- rock-salt ZrN, (001) surface, 6.8 Å thick: BLYP DOS within ~0.2 eV of EF 0.380 states/eV per atom
- ReO3-type AlF3, neutral hydrogen at an interstitial site (H(i)), supercell of 32 atoms: HSE06@PBE calculated largest spacing between adjacent energy levels near the Fermi level 6.116 eV, calculated gap between the highest occupied and lowest unoccupied levels 6.116 eV, total spin magnetic moment of the cell 1 μ_B, max. atomic spin moment ms 0.273 μ_B; vs experiment: undoped AlF3 (R-3c): band gap = 11.0 eV (approximate value)
- MgCdZnO3 (Cm, no. 8), (010) surface, 5.0 Å thick: HSE06@PBE CBM depth below vacuum 3.83 eV
- B1 AgCl, (110) surface, 15.4 Å thick: PW91 CBM depth below vacuum 4.64 eV; vs experiment: AgCl (Fm-3m): electron affinity = 3 eV
- ZrTiO4 (I41/a, no. 88), (001) surface, 10.4 Å thick: LDA γ_surf 1.45 J/m²
- HfZrC2 (P4/mmm, no. 123), (110) surface, 9.4 Å thick: PBE γ_surf 1.70 J/m²
- MgCd2Zn2Te5 (R3m): HSE06 calculated Eg^dir 1.708 eV
- In2Ga2PAs3 (R3m), (11-20) surface, 4.1 Å film: r2SCAN CBM depth below vacuum 3.56 eV
- BC8 Si, (001) surface, d_slab = 13.3 Å, hydrogen termination: LAK E_vac − E_VBM 4.47 eV
- monoclinic AlNbO4, (100) surface, 11.6 Å thick: PBE (remark: doubtful: it includes the strain energy of another functional's geometry) γ_surf 1.35 J/m²
- CaWO4 (I41/a), (001) surface, 5.8 Å film: HSE06@PBE calculated VBM–CBM gap 6.09 eV
- white tin (Sn), (110) surface, 10.5 Å thick: PBEsol (remark: doubtful) DOS within ~0.2 eV of EF 0.551 states/eV per atom
- Zn2SSe (Cm, no. 8): Stillinger-Weber (force field) volume per atom 21.4 Å³/atom
- MgHgSeTe (R3m, no. 160), mercury-site thallium (Tl(Hg)), 14.3% Tl doping: PBEsol (remark: doubtful: the moment doesn't fit the electron count, so bands are partly filled on this k-mesh) calculated largest spacing between adjacent energy levels near the Fermi level 0.276 eV, calculated gap between the highest occupied and lowest unoccupied levels 0.000 eV
- SrH4O3 (Pmc21): MACE-MPA-0+D3(BJ) (machine-learned potential) E_form -1.77 eV atom⁻¹; vs experiment: formation enthalpy = -302.3 kcal/mol (298 K)
- WMoS3Te (P3m1, no. 156), sulfur-site phosphorus (P(S)) (site 1 of 3), 1 in every 12 substituted: r²SCAN+D3(BJ) cell parameter a 3.266 Å, cell length c 12.60 Å, mean dopant–neighbour distance over the 3 closest atoms 2.436 Å, relative change in mean atomic volume -0.730 %
- CdAl4 (R-3m), neutral Cd vacancy, 35-atom cell, Cd-rich: PET-OMat-S (machine-learned potential) formation enthalpy -0.14 eV
- h-MgO (P63/mmc, no. 194), neutral vacancy on the oxygen sublattice (V(O)), supercell of 32 atoms: HSE06 calculated largest spacing between adjacent energy levels near the Fermi level 2.623 eV, calculated gap between the highest occupied and lowest unoccupied levels 2.623 eV; vs experiment: undoped MgO (rocksalt, Fm-3m): band gap = 7.77 eV (300 K)
- In2Ga3As5 (Cm, no. 8), indium-site cadmium (Cd(In)) (site 2 of 2), 1 in every 6 substituted: PBEsol+D3(BJ) (remark: doubtful: it includes the strain energy of another functional's geometry) substitutional energy 0.81 eV
- GaVC2 (P63mc, no. 186), (11-20) surface, 8.2 Å thick: PBE E_vac − E_VBM 4.42 eV
- GaAl2P3 (Imm2), (010) surface, 5.8 Å film: PBE0@PBE calculated VBM–CBM gap 1.88 eV
- cuprostibite (Cu2Sb), copper-site gold (Au(Cu)) (9-fold site), 1 in every 16 substituted: r2SCAN DOS within ~0.4 eV of EF 0.286 states/eV per atom
- ScInN2 (P3m1), (11-20) surface, 5.3 Å film: r2SCAN average nearest-neighbour interatomic distance 2.053 Å, film thickness (nucleus to nucleus) 3.562 Å, minimum nearest-neighbour distance 2.004 Å
- hexagonal La2O3, (11-20) surface, 7.8 Å thick: PBEsol γ_surf 1.07 J/m²
- Ga2Al2AsSb3 (R3m, no. 160), neutral vacancy on the gallium sublattice (V(Ga)) (next to 4 Sb), 32-atom host supercell, chemical potentials taken from the elemental phases: PET-OMat-S (machine-learned potential) formation enthalpy 2.04 eV
- CdCrSe2 (R3m, no. 160), (11-20) surface, 6.2 Å thick: WC magnetic moment 1.00 μB/atom
- Zr2Fe (I4/mcm), (101) surface, 4.2 Å film: LDA (remark: doubtful: it includes the strain energy of another functional's geometry) γ_surf 1.97 J/m²
- TiPtSe4 (P-3m1, no. 164), neutral vacancy on the selenium sublattice (V(Se)) (next to 3 Pt), supercell of 24 atoms: rev-vdW-DF2 DOS within ~0.4 eV of EF 0.397 states/eV per atom
- Pd2HgCoO4 (C2/m, no. 12), (100) surface, 17.7 Å thick: LDA work function φ 4.50 eV
- BaNCSCl (P21/m, no. 11): PBEsol cell parameter a 5.808 Å, b-axis length 4.569 Å, cell length c 8.576 Å; vs experiment: a = 5.886, b = 4.658, c = 8.644 Å (single crystal, single-crystal X-ray diffraction, on the paper's own axes)
- Al3SbP2 (Cc), neutral Sb vacancy, 36-atom cell: mBJ (remark: doubtful) total spin magnetic moment of the cell 0.000 μ_B, max. atomic spin moment ms 0.000 μ_B
- β-Si3N4, (0001) surface, 7.2 Å thick: HSE06@PBE E_vac − E_VBM 6.61 eV